Calculated properties

With DFT-r2SCAN, we obtain for CaY2Zn2 (P4/mbm) a colour CIELAB (L*) of 79, a colour CIELAB (a*) of 1, a colour CIELAB (b*) of 5 and a colour CIELAB (C*) of 5.
With r²SCAN+rVV10 shifted to the HSE06 gap, we obtain for W2MoSe4S2 (P3m1) a refractive index at long wavelengths of 3.42, an electronic permittivity of 11.7, a refractive index at 589 nm of 4.21, a birefringence at long wavelengths of 0.738, a birefringence at 589 nm of 1.492 and an onset of direct absorption at 1 per μm of 1.89 eV.
With r²SCAN+U, we obtain for CaCuO2 (C2/m) a field gradient Vzz (Ca) of -3.06 ×10²¹ V/m², a field gradient's asymmetry (Ca) of 0.74, a quadrupole coupling size (Ca) of 3.02 MHz, a highest NQR line (Ca) of 0.610 MHz, a field gradient Vzz (Cu) of -9.08 ×10²¹ V/m² and a field gradient's asymmetry (Cu) of 0.31.
With DFT-r2SCAN, we obtain for Ca2Cu3Si (Cm) a permittivity at 633 nm (ε1) of -2.5 and a permittivity at 633 nm (ε2) of 19.
With DFT-r2SCAN, we obtain for CdNpVO6 (C2/c) a nearest neighbours (V–O) of 1.71 Å, a nearest neighbours (Np–O) of 1.85 Å and a nearest neighbours (Cd–O) of 2.20 Å.
Calculations on ZnV2Te4 (I41/amd) with DFT-HSE06 yield a calculated band gap of 0.00 eV.
With DFT-r2SCAN, we obtain for Y2RhCu (Fm-3m) a permittivity at 633 nm (ε1) of -2.1 and a permittivity at 633 nm (ε2) of 8.6.
Calculations on PdPt12Sn3 (P4/mmm) with DFT-r2SCAN yield a states at Fermi level with spin-orbit coupling of 0.78 per eV per atom.
Calculations on Rb3Np2O5F2 (I4/mmm) with DFT-r2SCAN yield an effective density of valence states at 300 K of 4.2e+20 per cm³, a distance to the next valence band of its spin of 0.00 eV and a distance to the valence top of the other spin of 1.76 eV.
With DFT-r2SCAN, we obtain for SrNi2Al3 (Cmcm) a shear modulus of 52.6 GPa, a Young's modulus of 132 GPa, a Poisson ratio of 0.26, a density of 4.58 g/cm³, a hydrostatic bulk modulus of 89.6 GPa and a universal anisotropy index of 0.71.
Calculations on CoGe4 (I4/mmm) with DFT-r2SCAN yield a reflectance (450 nm) of 54 %, a reflectance (550 nm) of 54 %, a reflectance (633 nm) of 51 % and a reflectance (650 nm) of 51 %.
Measurements on CuI (F-43m) find an electron mass of 0.3 m_e (quoted handbook value). Calculations on marshite (CuI) with r²SCAN+rVV10 yield a mean electron effective mass of 0.19 m_e.
Calculations on Ba3AlF9 (Pnma) with DFT-r2SCAN yield an elastic constant (C11) of 87.3 GPa, an elastic constant (C12) of 40.2 GPa, an elastic constant (C13) of 38.9 GPa, an elastic constant (C22) of 81.1 GPa, an elastic constant (C23) of 36.2 GPa and an elastic constant (C33) of 95.4 GPa.
With DFT-r2SCAN, we obtain for La2RhAu3Ga4 (P-4m2) a mean Bader basin volume (La) of 22.1 Å³, a mean Bader basin volume (Rh) of 21.3 Å³, a mean Bader basin volume (Au) of 25.2 Å³ and a mean Bader basin volume (Ga) of 15.5 Å³.
With DFT-r2SCAN, we obtain for La3Co2In3 (C2/m) a volume of 24.4 Å³/atom.
With r²SCAN+U, we obtain for CrTaO4 (Cmmm) a nearest neighbours (Ta–O) of 1.96 Å and a nearest neighbours (Cr–O) of 1.99 Å.